monoclinic RuPtInSb (Cm), +2.4% biaxial strain in (001), no Poisson relaxation by PBEsol -> mean density of states in a window of roughly ±0.2 eV centred on EF 0.509 states/eV per atom
monoclinic LiBO2 (lithium metaborate) (P21/c), under biaxial strain of -0.5% in the (001) plane by r²SCAN -> cell length a 5.799 Å, b-axis lattice constant 4.335 Å, c-axis length 6.403 Å, ρ 2.254 g/cm³, nearest-neighbor distance averaged over all atoms 1.493 Å, shortest Li–neighbor distance in the first coordination shell 1.927 Å; vs lab value: LiBO2 (monoclinic, infinite BO2 chains, P21/c): a = 5.853, b = 4.346 Å (single crystal, P2_1/c setting, single-crystal XRD, on the paper's own axes); unstrained LiBO2 (P21/c): density = 2.18 g/cm³
w-boron nitride by mBJ -> mh* (harmonic average over directions) 0.712 m₀
trigonal TaMo2 (P-3m1) by EAM (force field) -> elastic tensor component C44 99.26 GPa, Poisson's ratio (Hill) 0.315, longitudinal sound speed in the polycrystalline material 5.498 km s⁻¹, polycrystalline transverse sound velocity 2.856 km s⁻¹, θD from elastic constants 375.4 K